We ran G₀W₀@r²SCAN on NbO5V (space group P4/n) and found that its computed band gap by G0W0 is 3.62 eV.

We ran G₀W₀@r²SCAN on HgO6V2 (space group C2/m) and found that its computed band gap by G0W0 is 3.43 eV.

When AlBO3 (space group C2/c) is calculated with G₀W₀@r²SCAN, the computed band gap by G0W0 is 10.22 eV.

We ran G₀W₀@r²SCAN on Fr2O (space group R-3m) and found that its computed band gap by G0W0 is 1.75 eV.

We ran G₀W₀@r²SCAN on Tm7P3S6 (space group P-31m) (against: TiO2) (remark: 4f levels left out) and found that its computed band gap by G0W0 is 1.40 eV.

We ran G₀W₀@r²SCAN on Cd5H2F12 (space group C2/m) and found that its computed band gap by G0W0 is 6.82 eV.

We ran G₀W₀@r²SCAN on O7Si2Tl2 (space group C2/m) and found that its computed band gap by G0W0 is 3.22 eV.

When B4C4Li2Mg (space group C2/m) is calculated with G₀W₀@r²SCAN, the computed band gap by G0W0 is 1.94 eV.

We ran G₀W₀@r²SCAN on B3O9SbZn2 (space group C2/c) and found that its computed band gap by G0W0 is 5.24 eV.

When MgMoS4 (space group C2/m) is calculated with G₀W₀@r²SCAN, the computed band gap by G0W0 is 1.93 eV.

We ran G₀W₀@r²SCAN on CrO8ReTl (space group P-3) and found that its computed band gap by G0W0 is 3.82 eV.

When MoO6W (space group P21) is calculated with G₀W₀@r²SCAN, the computed band gap by G0W0 is 3.28 eV.

When BLaO3 (space group R-3c) is calculated with G₀W₀@r²SCAN, the computed band gap by G0W0 is 7.16 eV.

When O5TiW (space group C2/m) is calculated with G₀W₀@r²SCAN, the computed band gap by G0W0 is 3.26 eV.

We ran G₀W₀@r²SCAN on KRbSe2 (space group P-62m) and found that its computed band gap by G0W0 is 3.20 eV.

When Ba2KNa3O4 (space group P21/m) is calculated with G₀W₀@r²SCAN, the computed band gap by G0W0 is 4.70 eV.

We ran G₀W₀@r²SCAN on AlInO6Te (space group P312) and found that its computed band gap by G0W0 is 4.67 eV.

We ran G₀W₀@r²SCAN on Pt2Br3F5 (space group P2/c) and found that its computed band gap by G0W0 is 2.83 eV.

When BiHf2NbO16Ti3Zn (space group P-1) is calculated with G₀W₀@r²SCAN, the computed band gap by G0W0 is 2.94 eV.

When BiO8Rb4Y3 (space group P63/mmc) is calculated with G₀W₀@r²SCAN, the computed band gap by G0W0 is 4.52 eV.

When double perovskite Ca3O6W is calculated with G₀W₀@r²SCAN, the computed band gap by G0W0 is 5.30 eV. Experimentally, it has a band gap of 3.6 eV (powder, diffuse reflectance).

When CaPb2MgTe2O12 (space group Cmm2) is calculated with G₀W₀@r²SCAN, the computed band gap by G0W0 is 2.10 eV.

When CsCl-type IK is calculated with G₀W₀@r²SCAN, the computed band gap by G0W0 is 5.74 eV. When IK (phase not stated) is measured, the band gap is 6.5 eV (77 K).

When Cs4Na3CaSbTe3 (space group P21/m) is calculated with G₀W₀@r²SCAN, the computed band gap by G0W0 is 3.01 eV.